Simulation summary

elpasolite Cs2NaBiF6 (Fm-3m)
functional: DFT (PBEsol)
average volume per atom: 19.1 Å3/atom
lab value: volume 19.40 Å³/atom (diffraction)

Ru2Mo (C2/c)
functional: DFT (PBE)
average volume per atom: 14.4 Å3/atom

Bh CoPt (P-6m2)
functional: MACE-MPA-0 (machine-learned potential)
average volume per atom: 13.7 Å3/atom
lab value: CoPt (P4/mmm): volume 13.34 Å³/atom (diffraction)

Pd2SiGe (P2_1), uniaxial strain ε = -3% along [010]
functional: DFT (PBEsol)
remark: doubtful: it relaxed to a cell whose proportions differ from the given one's by over 8%
average volume per atom: 14.9 Å3/atom

niobium(III) nitride (NbN) (I4_1md)
functional: SevenNet-l3i5 (machine-learned potential)
average volume per atom: 11.1 Å3/atom
lab value: NbN (Fm-3m): volume 10.47 Å³/atom (diffraction)

Mo2S3Se (P3m1), at 1.5 GPa
functional: PBE+D3(BJ)
average volume per atom: 17.4 Å3/atom

Ge7SeTe6 (R3), (0001) biaxial strain, ε = -1.2%
functional: PET-MAD-S 1.6 (machine-learned potential)
average volume per atom: 27.3 Å3/atom

NbAlMo (P3m1)
functional: MACE-MPA-0 (machine-learned potential)
average volume per atom: 16.3 Å3/atom

marcasite-type nickel diantimonide
functional: vdW-DF-C09
average volume per atom: 21.0 Å3/atom
lab value: volume 20.95 Å³/atom (diffraction)

cubic spinel cadmium indium oxide
functional: PBE+D3
average volume per atom: 14.2 Å3/atom
lab value: volume 13.75 Å³/atom (diffraction)

KBSi2O6 (P212121), at 1.5 GPa
functional: r²SCAN+D3(BJ)-ATM
average volume per atom: 11.8 Å3/atom
lab value: KBSi2O6 (P212121) at ambient pressure: volume 12.23 Å³/atom (diffraction)

CsSrCl3 (P1)
functional: DFT (PBE)
average volume per atom: 37.5 Å3/atom

HfPb (Pm-3m)
functional: DFT (PBEsol)
average volume per atom: 22.8 Å3/atom

Li2CaSi (Fm-3m)
functional: MACE-MPA-0 (machine-learned potential)
average volume per atom: 18.1 Å3/atom

GaInSb2 (P3m1), (0001) biaxial strain, ε = +1%
functional: DFT-LDA
average volume per atom: 31.2 Å3/atom

TiNb (Cmmm)
functional: PET-OMat-S (machine-learned potential)
average volume per atom: 17.7 Å3/atom

InGaAl2O6 (R3), under 7.5 GPa
functional: DFT (PBEsol)
average volume per atom: 9.5 Å3/atom

VSnTe4 (P3m1)
functional: PBE+D3(BJ)
average volume per atom: 27.5 Å3/atom

HgZn3Te4 (Amm2)
functional: DFT-LDA
average volume per atom: 28.9 Å3/atom

Fe3Co10Pt (P3m1), -1% biaxial strain in the (0001) plane
functional: EAM (force field)
average volume per atom: 11.3 Å3/atom

Ti3NiSi4 (Pmc2_1), (001) biaxial strain, ε = +0.5%
functional: PET-MAD-S 1.6 (machine-learned potential)
average volume per atom: 14.3 Å3/atom

VMoN2 (P-6m2), uniaxial strain ε = +0.5% along [11-20]
functional: MACE-MPA-0 (machine-learned potential)
average volume per atom: 9.4 Å3/atom

MnZn (Pm-3m)
functional: DFT (r2SCAN)
remark: not the ground state; doubtful
average volume per atom: 14.3 Å3/atom
lab value: volume 14.47 Å³/atom (diffraction)

VSe (Cmcm)
functional: PET-OMat-S (machine-learned potential)
remark: doubtful: it relaxed to a cell whose proportions differ from the given one's by over 8%
average volume per atom: 17.9 Å3/atom
lab value: VSe (P63/mmc): volume 16.59 Å³/atom (diffraction)